Task: estimate the MACE-MPA-0+D3(BJ) (machine-learned potential) result for ordered HfS₁.₅Se₀.₅ (#8).
Answer: lowest optical-branch frequency at the BZ center (negative for an imaginary mode) 54.35 cm⁻¹

Task: estimate the PW91 result for a (001)-oriented surface of PbF₂ (#19) (12.1 Å film).
Answer: valence band maximum below the vacuum level 6.30 eV

Task: estimate the LDA result for CuCrS₂ (#160).
Answer: largest local magnetic moment (spin contribution) 2.823 Bohr magnetons
When CuCrS2 (R3m) is measured, the ordered moment is 2.37 μB (for Cr, by neutron diffraction).

Q: What does PBEsol give for a (001)-oriented surface of CoNiGeSi (#11) (5.8 Å film)?
A: The electron work function is 4.48 eV.

Task: estimate the r2SCAN result for ordered GaAs₀.₅Sb₀.₅ (#156).
Answer: cell length a 4.164 Å, c lattice constant 6.875 Å, theoretical density 5.408 g cm⁻³, nearest-neighbor distance averaged over all atoms 2.513 Å and mean Ga–neighbor distance (4 nearest neighbors) 2.561 Å

Task: estimate the PBE result for a (110)-oriented surface of B2 CoFe (#221) (10.0 Å film).
Answer: electronic density of states near the Fermi level (within about 0.2 eV) 0.631 states/eV per atom, spin polarization P close to the Fermi level -51.82 % and largest local magnetic moment (spin contribution) 2.893 Bohr magnetons

Q: What does PBE give for CoNiSi₄ (#166)?
A: The electronic density of states near the Fermi level (within about 0.4 eV) is 0.220 states/eV per atom.

Task: estimate the PBE result for a (112̄0)-oriented surface of BiRuO₃ (#161) (5.8 Å film).
Answer: electronic density of states near the Fermi level (within about 0.2 eV) 0.669 states/eV per atom